DFT results

| Crystal | Space group | Theory | Volume [Å³/atom] | measured |
|---|---|---|---|---|
| rhombohedral gallia (Ga2O3) | R3m | GGA-PBEsol | 10.3 | Ga2O3 (C2/m): volume = 10.44 Å³/atom (273 K, diffraction) |